compound & space group & system & theory & remark & result & expt. \\
\hline
Cr$_4$La$_2$Si$_3$GeC$_2$ & I4mm & - & DFT-PBEsol & doubtful: the cell and its end members may not have kept one structure & energy of mixing from LaCr2Si2C and LaCr2Ge2C in the P4/mmm structure -0.476 meV/atom & - \\
ScMg$_3$S$_4$ & Cmmm & - & DFT-r2SCAN & - & volume 17.7 Å³ per atom & - \\
HgLiSBr & P3m1 & - & DFT (LDA) & without LO-TO splitting & highest zone-center phonon frequency 364 cm⁻¹ & - \\
Al$_5$TiY$_4$ & P4/mmm & - & PET-OMat-S (machine-learned potential) & - & volume 21.9 Å³ per atom & - \\
GeSe2 & Fdd2 & - & DD-r2SCANH & - & computed band gap 2.55 eV & GeSe2 (P21/c): band gap = 2.74 eV (at an unstated temperature) \\
Al5PBi2Sb2 & R3m & - & DFT (LDA) & - & computed band gap 0.00 eV & - \\
Pb$_2$SrK$_2$Se$_4$ & C2/m & - & DFT-HSE06 & - & computed band gap 1.65 eV & - \\
Cs$_3$Br$_2$I & P$\bar{3}$m1 & on the lattice of Cs3Cl2I & DFT-HSE06 & - & computed smallest direct gap 5.061 eV & - \\
Rb3KPo2 & P-4m2 & - & DFT-r2SCAN & - & volume 53.9 Å³ per atom & - \\
Pd3Si & Pm-3m & - & SCAN & - & density of states within about 0.2 eV of the Fermi level 0.269 states/eV per atom; mean Fermi velocity 2.444 10⁵ m/s & - \\
sodium carbide (NaC) & Immm & - & WC & - & formation energy 0.31 eV per atom & NaC (I41/acd): formation enthalpy = 0.0445 eV per atom (at 298 K, from a table of selected values) \\
copper(II) selenite (CuSeO$_3$) & P$\bar{1}$ & - & r2SCAN+D3(BJ) & not the ground state & net magnetic moment 0.20 μB per atom & CuSeO3 (Pnma): saturation moment per atom = 0.16 μB (powder, SQUID magnetometry in 1 T) \\
Zn$_2$Hg$_2$Se$_3$Te & Pm & on the lattice of Cd2Zn2Se3Te & DFT-HSE06 & - & computed band gap 0.78 eV & - \\
MgCd$_3$SeTe$_3$ & R3m & - & DFT-r2SCAN & without LO-TO splitting & highest zone-center phonon frequency 295 cm⁻¹ & - \\
NbCoGa2 & P4/mmm & - & PBEsol+DMFT & - & largest lasting moment of a d shell in the paramagnet 0.322 μB; largest instantaneous moment of a d shell 1.706 μB; mass enhancement of the quasiparticles 1.505 & - \\
Pb2MgCrO6 & I4/m & - & PET-MAD-S 1.6 (machine-learned potential) & - & volume 11.7 Å³ per atom & - \\